Computed values

Calculations on tetragonal Fr2PIBr4 [I4mm, No. 107] with r²SCAN yield a volume of 42.8 Å³/atom.
Calculations on rhombohedral InBAl3N5 [R3m, No. 160] with LDA yield a mean electron mass of 0.36 m_e.
Calculations on tetragonal Cu3WTi4 [P4/mmm, No. 123] with r²SCAN yield a net moment of 0.30 μB/atom.
Calculations on tetragonal AlCuMo2 [P4/mmm, No. 123] (with the lattice vectors of Ti2CuAl) with HSE06 yield a theoretical band gap of 0.00 eV.
Calculations on triclinic InAlY2I8 [P-1, No. 2] with r²SCAN+SOC (remark: doubtful) yield a mean electron mass of 0.92 m_e.
Calculations on CsRbIn2I4 [C2] with rSCAN yield a theoretical band gap of 2.46 eV.
Calculations on tetragonal SnCo2LaSi [I4mm, No. 107] with r²SCAN yield a density of 7.378 g/cm³, a mean distance to the nearest neighbour of 2.485 Å, a lattice constant a of 4.079 Å, a lattice constant c of 10.92 Å and a mean distance from the Sn site to its 4 nearest neighbours of 2.522 Å.
Calculations on CsH2PO3S [Cm] with r²SCAN yield a volume of 16.8 Å³/atom.
Experimentally, unstrained FeGe2 (I4/mcm) has an ordered moment of 1 μB (for Fe, 4.2 K, approximate). With r²SCAN, we obtain for CuAl2-type FeGe2 (-2.4% [001] uniaxial strain, lateral dimensions fixed) a density of states within about 0.2 eV of the Fermi level of 0.386 states/eV per atom, a spin polarisation near the Fermi level of -3.95 %, a largest spin moment on one atom of 1.893 μB, an energy relative to the unstrained cell of 6.957 meV/atom and a uniaxial stress, positive in tension of -6.954 GPa.
Calculations on trigonal SnRbAs [P3m1, No. 156] with PET-MAD-S 1.6 (machine-learned potential) yield a volume of 33.5 Å³/atom.
With optB88-vdW, we obtain for tetragonal PdTa2 [I4/mcm, No. 140] a density of states within about 0.2 eV of the Fermi level of 1.001 states/eV per atom and an energy relative to the P4/nmm structure of 179.3 meV/atom.
Calculations on K2BeGeTe4 [I-4] with LDA yield a mean electron mass of 2.98 m_e.
Calculations on rhombohedral Ru2Mo3Cr [R-3m, No. 166] with MACE-MPA-0 (machine-learned potential) yield a shear modulus (Hill average) of 86.58 GPa, a Young's modulus (Hill average) of 234.4 GPa, a highest zone-centre vibration of the computed cell of 231.2 cm⁻¹, an energy of mixing from Cr2Ru and Mo2Ru in the Fd-3m structure of 29.94 meV/atom, a Poisson's ratio (Hill average) of 0.353 and a longitudinal speed of sound in a polycrystal of 6.073 km/s.
With r²SCAN+D3(BJ)-ATM, we obtain for InAl2P3 [Cc] a mean electronic relative permittivity of 8.012 and a long-wavelength refractive index (mean over directions) of 2.831.
When unstrained MgSe (rock salt, Fm-3m) is measured, the density is 4.21 g/cm³. With r²SCAN, we obtain for zinc-blende MgSe (under biaxial strain of -2.25% in the (110) plane) a density of 3.355 g/cm³, a mean distance to the nearest neighbour of 2.545 Å, a shortest distance from Se to its first shell of neighbours of 2.545 Å, a longest distance from Se to its first shell of neighbours of 2.560 Å and a strain normal to the (110) plane of 2.156 %.
With r²SCAN, we obtain for orthorhombic NiCdLa4O4 [Cmmm, No. 65] an energy of formation of -2.41 eV/atom.
With PET-OMat-S (machine-learned potential), we obtain for tetragonal Rh3RuMo2Si2 [I4mm, No. 107] a volume of 13.7 Å³/atom.
Calculations on Ba4Ca2HfO8 [I4/mmm] with r²SCAN yield a hole mass (harmonic mean over directions) of 0.922 m_e and a highest zone-centre vibration of the computed cell of 577.9 cm⁻¹.
With HISS, we obtain for orthorhombic CuLi4NBrCl [Imm2, No. 44] a bulk modulus of 39 GPa.
Calculations on tetragonal In2MgGeN4 [I-42m, No. 121] with r²SCAN+D3(BJ)-ATM (remark: doubtful) yield a mean electronic relative permittivity of 6.026 and a long-wavelength refractive index (mean over directions) of 2.455.
Calculations on orthorhombic NiCu2Y6Mg3 [Cmmm, No. 65] (+1% equibiaxial strain in (010), other strain components zero) with HSE06 yield a density of states within about 0.4 eV of the Fermi level of 0.563 states/eV per atom.
With optB88-vdW, we obtain for tetragonal HgZnNi2Pt8 [I4/mmm, No. 139] (remark: doubtful: it includes the strain energy of another functional's geometry) an energy of mixing from Pt4NiZn and Pt4NiHg in the P4/mmm structure of 14.55 meV/atom.
With r²SCAN, we obtain for monoclinic GaInB3N5 [Cm, No. 8] a density of 5.688 g/cm³, a mean distance to the nearest neighbour of 1.671 Å, a lattice constant a of 14.73 Å, a lattice constant b of 2.821 Å, a lattice constant c of 4.209 Å and a β of the conventional cell of 106.6 °.
Calculations on orthorhombic MoZrS4 [Pmmn, No. 59] (+1.2% uniaxial strain parallel to [100]) with PBEsol+DMFT yield a largest lasting moment of a d shell in the paramagnet of 0.363 μB, a largest instantaneous moment of a d shell of 1.781 μB and a mass enhancement of the quasiparticles of 1.162.
Calculations on trigonal Ga3BN2P2 [P3m1, No. 156] with r²SCAN yield a density of 4.725 g/cm³, a mean distance to the nearest neighbour of 1.921 Å, a lattice constant a of 3.340 Å, a lattice constant c of 11.27 Å and a mean distance from the Ga site to its first shell of neighbours of 2.013 Å.
Calculations on Sc2SnSb [R-3m] with r²SCAN+rVV10 yield a volume of 25.1 Å³/atom.
With PET-OMat-S (machine-learned potential), we obtain for monoclinic SnGeO2 [P21, No. 4] a highest zone-centre vibration of the computed cell of 454.9 cm⁻¹ and an energy of mixing from SnO and GeO in the P213 structure of -9.920 meV/atom.
With PBEsol, we obtain for triclinic W2BiCuO8 [P1, No. 1] an energy of formation of -1.78 eV/atom.
Measurements on CoC2N2S2 (C2/m) find a volume of 16.72 Å³/atom (300 K, diffraction). With r²SCAN+rVV10, we obtain for monoclinic CoC2N2S2 [C2/m, No. 12] a volume of 16.1 Å³/atom.
With rMGGAC, we obtain for orthorhombic Ca2AsN3 [Cmc21, No. 36] a theoretical band gap of 3.22 eV.
With N12, we obtain for cubic AuCu3I4 [P-43m, No. 215] a longitudinal speed of sound in a polycrystal of 2.938 km/s, a transverse speed of sound in a polycrystal of 1.412 km/s and an elastic Debye temperature of 154.5 K.
With r²SCAN, we obtain for orthorhombic TiSc2Mg [Cmmm, No. 65] a density of states within about 0.4 eV of the Fermi level of 1.021 states/eV per atom and a highest zone-centre vibration of the computed cell of 262.8 cm⁻¹.